formula  space group  case  theory  remark  result  experiment
Nb₅Mo  C2/m  -  PET-MAD-S 1.6 (machine-learned potential)  -  volume 17.8 Å³ per atom  -
GaTaO4  Pnc2  neutral O vacancy (next to 2 Ga and 1 Ta), 24-atom cell, from the pure elements  MACE-MPA-0 (machine-learned potential)  -  defect formation energy 5.04 eV  -
V₅Se₂S₂  C2/m  -  r2SCAN+rVV10  doubtful: it includes the strain energy of another functional's geometry  energy of mixing from V5Se4 and V5S4 in the I4/m structure -3.794 meV/atom  -
(100) SrTeF₆ surface  C2/m  8.9 Å thick film  DFT-LDA  -  ionization potential 7.80 eV  -
(111) UIr₃ surface  Pm3̄m  9.2 Å thick film  HSEsol  -  density of states within about 0.2 eV of the Fermi level 0.723 states/eV per atom  -
CrMnAl₂  -  (110) film, ~10 Å thick  WC  -  density of states within about 0.2 eV of the Fermi level 0.670 states/eV per atom  -
CoPd  P3m1  -  MGGAC  -  density of states within about 0.4 eV of the Fermi level 0.858 states/eV per atom; spin polarisation near the Fermi level -56.61 %; largest spin moment on one atom 2.072 μB  Co0.5Pd0.5 (alloy, Fm-3m): ordered moment 1.97 μB (for Co, magnetic diffuse neutron scattering)
Mn3Al3SiGe2  Fmm2  -  DFT (PBEsol)  -  transverse speed of sound in a polycrystal 4.557 km/s; elastic Debye temperature 645.7 K  -